Calculated properties

r2SCAN meta-GGA predicts that BC8 Si ((001)-plane biaxial strain: -2.4%) has a V/N of 17.6 Å³/atom. In the lab, unstrained Si (Ia-3) shows a volume of 18.26 Å³/atom (diffraction).
r²SCAN+SOC gives TiSn2 (space group Fddd) a V/N of 20.9 Å³/atom.